hybrid DFT (HSE06) gives AgSc2CSn (P4/mmm) a calculated band gap of 0.00 eV.
DFT (r2SCAN) gives strontium lead magnesium hydride (SrPbMgH6) (P3m1, no. 156) (+1.2% shear strain between [0001] and [1-100]) a calculated band gap of 1.89 eV.
PET-MAD-S 1.6 (machine-learned potential) gives IrGa (R-3m) an energy relative to the Pnma phase of -41.07 meV per atom.
DFT (r2SCAN) gives Ga3AlBP5 (R3m) a calculated direct band gap of 1.027 eV.
SevenNet-0 (machine-learned potential) predicts that intermetallic Co3Ru4Cu5 (P3m1, no. 156) has an elastic tensor component C44 of 26.00 GPa, an isotropic Poisson ratio (VRH) of 0.413, a longitudinal acoustic velocity (polycrystalline average) of 4.588 km s⁻¹, a shear sound speed (polycrystalline) of 1.770 km s⁻¹ and a Debye temperature (elastic) of 257.2 K.
DFT (r2SCAN) gives indium cobalt nickel antimonide (In2CoNiSb2) (R3m, no. 160) a N(E) within ~0.2 eV of EF of 0.302 states/eV per atom.
optB88-vdW predicts that C1 O2 (P42/mnm, no. 136) (at 4 GPa) has an elastic tensor component C33 of 49.39 GPa, an elastic tensor component C44 of 19.83 GPa and an isotropic Poisson ratio (VRH) of 0.354. Measurements on C1 O2 (Pa-3) at ambient pressure find a Poisson's ratio of 0.26 (80 K).
DFT (PBEsol) predicts that intermetallic CoFe8Ni3 (P2/m, no. 10) (on the lattice of CoFe8Pt3) has a ⟨dNN⟩ of 2.544 angstrom and a mean bond length between the Ni site and its 12 nearest neighbours of 2.593 angstrom.
HSE06@PBE predicts that Ge1 Si13 (Cm, no. 8) (+0.8% uniaxial strain along [010]) has a calculated direct band gap of 1.327 eV.
hybrid DFT (HSE06) gives manganese iron phosphide (MnFe3P4) (Pmm2, no. 25) a calculated band gap of 0.00 eV.
PBEsol+DMFT predicts that beta-Cr2N (P-31m) (+1% uniaxial strain along [1-100]) has a largest paramagnetic-state d-shell local moment at long times of 0.509 Bohr magnetons, a max. d-shell μ_inst of 2.082 Bohr magnetons and a mass enhancement m*/m of 1.569.
PET-OMat-S+D3(BJ) (machine-learned potential) gives copper magnesium chloride (Cu2MgCl4) (C2, no. 5) a total-energy difference E − E(ordered I-42m) of -0.478 meV per atom.
MS0 predicts that LiO3 (Imm2) has a N(E) within ~0.2 eV of EF of 0.199 states/eV per atom and an average Fermi velocity of 3.373 10⁵ m/s.
hybrid DFT (HSE06) predicts that ordered Zr0.75Ti0.25Se0.5Te1.5 (P2/m, no. 10) has a N(E) within ~0.4 eV of EF of 0.179 states/eV per atom.
HSE06+D3 gives dimorphite (As4S3) a calculated band gap of 2.97 eV.
MACE-MPA-0 (machine-learned potential) gives In1 Sb3 Te4 Y8 (R-3m, no. 166) an average volume per atom of 30.0 Å3/atom.
DFT (r2SCAN) predicts that intermetallic ScNi2Pt2Au (Imm2, no. 44) (+2.4% biaxial strain in the (001) plane) has a lattice constant a of 4.980 angstrom, a lattice parameter b of 5.419 angstrom, a c-axis length of 6.798 angstrom, a volumetric mass density of 13.57 g/cm3, a ⟨dNN⟩ of 2.592 angstrom and a smallest first-neighbour distance of scandium of 2.840 angstrom.
DFT (PBEsol) gives Rh (Fm-3m, no. 225) (+1% uniaxial strain along [110]) an average volume per atom of 13.6 Å3/atom. As measured, unstrained Rh (Fm-3m) has a volume of 13.75 Å³/atom (diffraction).
DFT (r2SCAN) gives intermetallic Mn5Ru (Amm2, no. 38) a N(E) within ~0.2 eV of EF of 1.206 states/eV per atom.
evGW0@r2SCAN gives a 2D form of ordered SnSe0.5Te0.5 (+2% biaxial strain in its plane) a calculated direct band gap of 2.000 eV.
HISS+SOC gives intermetallic LuNi4Ga2Al (R-3m, no. 166) (+1% biaxial strain in the (10-10) plane) a calculated band gap of 0.00 eV.
PET-OMAD-S (machine-learned potential) predicts that lead selenide (Pb3Se4) (C2/m, no. 12) has an average volume per atom of 29.6 Å3/atom.
DFT (r2SCAN) gives Cu2SnP2 (P-3m1) a formation enthalpy of 0.00 eV/atom.
BEEF-vdW gives calcium copper silicide (CaCu3Si2) (P6/mmm, no. 191) (remark: doubtful: it includes the strain energy of another functional's geometry) a formation enthalpy of -0.16 eV/atom.
PET-OMat-S (machine-learned potential) predicts that intermetallic Rh8Cu (I4/mmm, no. 139) has a compression modulus of 226 GPa.
HLE16 predicts that CaZrSi2O7 (C2) has a calculated direct band gap of 4.889 eV.
PET-OMAD-S+D3(BJ) (machine-learned potential) predicts that C2H7N3O2 (P-1, no. 2) (at 4 GPa) has an average volume per atom of 6.6 Å3/atom. Experiment gives C2H7N3O2 (P-1) at ambient pressure a volume of 7.98 Å³/atom (293 K, diffraction).
DFT (r2SCAN) predicts that TaNiGa (Cmcm) has a N(E) within ~0.2 eV of EF of 0.392 states/eV per atom.
hybrid DFT (HSE06) gives magnesium indium sulfide (MgIn2S3) (P-3m1, no. 164) a formation enthalpy of -0.74 eV/atom.
SOGGA11-X predicts that Cu2ZnSiSe4 (Pmn21) has a calculated direct band gap of 3.652 eV and a median energy of optical excitations of 8.329 eV. In the lab, it shows a smallest direct gap of 2.35 eV (wurtz-stannite, 300 K).
DFT (r2SCAN) predicts that LaCuO3 (R-3c) (-1% uniaxial strain along [0001]) has a N(E) within ~0.2 eV of EF of 0.252 states/eV per atom, an E_strained − E_unstrained of 0.882 meV per atom and a σ_uniaxial (tensile > 0) of -2.210 GPa.
hybrid DFT (HSE06) predicts that BaSr2AlO4F (I4/mcm) (-2.4% biaxial strain in the (110) plane) has an electron band mass of 1.09 mₑ.